DFT results

Task: estimate the a Pourbaix diagram (r²SCAN, with tabulated energies of ions and oxides) result for B2 YCd [Pm-3m] (pH: 7).
Answer: Pourbaix decomposition energy at pH 7 and 0 V 2.88 eV per atom, fraction of non-O, non-H atoms dissolved or released as gas at pH 7 and 0 V 100 % and volume ratio of oxygen-containing solid products to the parent phase at pH 7 and 0 V 0.0

Q: What does a Pourbaix diagram (r²SCAN, with tabulated energies of ions and oxides) give for B4RuU [Cmmm, #65] (pH: 7)?
A: The Pourbaix decomposition energy at pH 7 and 0 V is 2.40 eV per atom, the fraction of non-O, non-H atoms dissolved or released as gas at pH 7 and 0 V is 67 % and the volume ratio of oxygen-containing solid products to the parent phase at pH 7 and 0 V is 0.7.